Calculated properties

[DFT (r2SCAN)] Na₅CoO₂S (P4/mmm): atomic volume = 18.4 Å^3/atom [measured: volume 18.92 Å³/atom (diffraction)]